First-principles data

1. Pb$_3$SnHf$_2$O$_9$ [P4/mmm], at 1.5 GPa: SCAN (remark: doubtful) hole effective mass m$_h$* harmonically averaged over directions 1.707 m₀
2. C$_5$RuSe$_5$ [C2/c], at 2 GPa: r2SCAN+rVV10 distance from selenium to the furthest atom in its first coordination sphere 1.689 angstrom, ΔV/V$_0$ -13.68 %
3. In$_5$N$_3$As$_2$ [I4/mmm], at 9 GPa: OFR2 electronic DOS in a window of about ±0.2 eV centered on the Fermi energy 0.296 states/eV per atom
4. FeCo$_3$B$_4$ [Pm], -2.25% uniaxial strain along [010], other dimensions held: OFR2 magnetization M 0.12 Bohr magnetons per atom
5. β-PdCu: SevenNet-l3i5 (machine-learned potential) E$_f$ -0.13 eV/atom; vs experimental value: formation enthalpy = -25.3 kJ/mol
6. Cs2AgIrCl6 [Fm-3m, #225]: r2SCAN cell volume per atom 26.6 Å^3/atom
7. NbRuMo$_6$ [P4/mmm]: HSE06 (remark: doubtful: it includes the strain energy of another functional's geometry) E$_f$ 0.04 eV/atom
8. CaNi$_2$GeSi [P4/nmm]: HISS electronic DOS in a window of about ±0.2 eV centered on the Fermi energy 0.325 states/eV per atom, G$_H$ 55.18 GPa, Young's modulus (Voigt–Reuss–Hill average) 143.0 GPa, second-order elastic constant C$_{11}$ 212.8 GPa, second-order elastic constant C$_{13}$ 91.16 GPa, second-order elastic constant C$_{33}$ 168.4 GPa
9. SiO$_2$ [P6$_2$22], +0.8% uniaxial strain along [0001]: BKS (force field) energy difference ΔE with respect to the unstrained lattice 0.287 meV per atom, uniaxial stress (tension positive) 0.842 GPa
10. KBaHgSb [P$\bar{4}$3m]: HSE06 (remark: doubtful) optical constant k at λ = 589 nm 2.522
11. Sr$_2$CdH$_6$ [I4/mmm]: SevenNet-l3i5 (machine-learned potential) (remark: doubtful: it relaxed to a cell whose proportions differ from the given one's by over 8%) G$_H$ 21.31 GPa, Young's modulus (Voigt–Reuss–Hill average) 53.61 GPa, second-order elastic constant C$_{11}$ 72.50 GPa, second-order elastic constant C$_{12}$ 14.46 GPa, second-order elastic constant C$_{13}$ 27.10 GPa, second-order elastic constant C$_{33}$ 50.62 GPa
12. Ag$_5$Ga$_3$ [C2/m]: r2SCAN E$_f$ 0.04 eV/atom
13. alpha-N [Pa-3], started as Pa-3: G0W0+BSE binding energy E$_b$ of the lowest-energy direct exciton 6.431 eV, first bright exciton energy E$_X$ 12.25 eV, BSE refractive index at 589 nm 1.294; vs experimental value: N2 (Pa-3): refractive index = 1.22 (film, at 632.8 nm, 20 K)
14. GeF$_4$ [C2/c], +2% biaxial strain in the (010) plane: HSE06+D3 cell volume per atom 16.1 Å^3/atom; vs experimental value: unstrained GeF4 (I-43m): volume = 16.50 Å³/atom (diffraction)
15. LaNi3PtGa6 [Amm2]: PBEsol+DMFT maximum long-time d-shell magnetic moment in the paramagnetic phase 0.063 μ_B, largest instantaneous d-electron local moment 0.990 μ_B, QP mass enhancement 1.139
16. MnNi$_2$Ga$_3$ [P4/mmm]: PBEsol (remark: not the ground state) v$_t$ (polycrystal) 2.733 km s⁻¹, θ$_D$^el 397.1 K